Calculated properties

Calculations on FePt in R-3m (spins alternating (11-20) planes) with PBEsol yield a net spin moment of 0.0 μB per atom. In experiments on FePt (P4/mmm), the net moment is 1.7 μB/atom. Calculations on a freestanding sheet of HfZrVSe6 (+1% biaxial strain in its plane) with LDA yield a net spin moment of 0.2 μB per atom. With HSE06@PBE, we obtain for K2ReBr6 in Fm-3m (on the lattice of K2ReCl6) a net spin moment of 0.3 μB per atom. Calculations on Ni2AlFe in P4/mmm with r2SCAN yield a net spin moment of 1.0 μB per atom. Calculations on CrNbCN in R3m with vdW-DF yield a net spin moment of 0.5 μB per atom. With PBEsol, we obtain for HfMn6Sn6 in P6/mmm a net spin moment of 1.0 μB per atom. With PBE, we obtain for Lu6V6Cu16Al in I4/mmm a net spin moment of 0.0 μB per atom. With r2SCAN, we obtain for InMnVO6 in P4_2nm a net spin moment of 0.3 μB per atom.